Computed values

Task: estimate the rigid-ion Morse (force field) result for cubic SrTiO3 (Pm-3m, #221) (P = 7.5 GPa).
Answer: volume 11.6 Å³ per atom
Experiment gives SrTiO3 (Pm-3m) at ambient pressure a volume of 11.91 Å³/atom (diffraction).

Q: What does GGA-PBEsol give for K2TaNbO6 (P4/mmm) (+1.5% shear strain between [110] and [001]) (remark: doubtful)?
A: The hole mass (harmonic mean over directions) is 1.453 m_e.

Q: What does PET-OMat-S (machine-learned potential) give for RuNiGa2 (P4/mmm, #123)?
A: The volume is 13.2 Å³ per atom.

Task: estimate the PET-OMat-S (machine-learned potential) result for RbAu4Al6 (P-6m2).
Answer: lowest optical phonon at the zone centre (negative if imaginary) 48.68 cm⁻¹

Task: estimate the PBE0@PBE result for wurtzite GaN (P63mc).
Answer: computed band gap 3.86 eV
When it is measured, the band gap is 3.4 eV (2H).

Task: estimate the r²SCAN result for ordered Sr0.5Ba0.5ZrO3 (Fm-3m, #225).
Answer: volume 14.6 Å³ per atom

Q: What does GGA-PBE give for Sm4Co3Hg8Ga8 (P4/mmm, #123)?
A: The energy of formation is -0.25 eV per atom.

Task: estimate the PET-MAD-S 1.6 (machine-learned potential) result for Cd3Se2Te (P3m1, #156).
Answer: volume 30.9 Å³ per atom

Task: estimate the GGA-PBE result for Ni3Pd3Sn2 (Pm, #6).
Answer: density of states within about 0.2 eV of the Fermi level 0.553 states/eV per atom

Q: What does GGA-PBEsol give for ordered PbS0.5Se0.25Te0.25 (Cmmm, #65) (uniaxial [010] strain of +2%)?
A: The volume is 28.9 Å³ per atom.

Q: What does PBE+D3(BJ) give for Bi3TeSe2 (P-3m1, #164) (+1.5% equibiaxial strain in (0001))?
A: The strain normal to the (0001) plane is -1.713 %.

Task: estimate the MACE-MPA-0 (machine-learned potential) result for Mo3Nb2Cr3N8 (Pm) (remark: not the ground state; doubtful: it relaxed to a cell whose proportions differ from the given one's by over 8%).
Answer: energy of formation -0.48 eV per atom

Q: What does rev-vdW-DF2 give for VSnHfSe6 (P3m1, #156) (fixed VSnPtSe6 cell)?
A: The mean distance to the nearest neighbour is 2.634 Å and the mean distance from the Hf site to its 6 nearest neighbours is 2.662 Å.

Task: estimate the GGA-PBEsol result for Zr6NiTe2 (P-62m, #189).
Answer: energy of formation -0.66 eV per atom

Task: estimate the LDA result for Ca2In2O5 (Ima2).
Answer: volume 13.7 Å³ per atom

Q: What does LDA give for a 2D slab of ScSbSeTe2 (biaxially strained in plane by +1%) (remark: without LO-TO splitting)?
A: The top optical phonon is 252 cm⁻¹.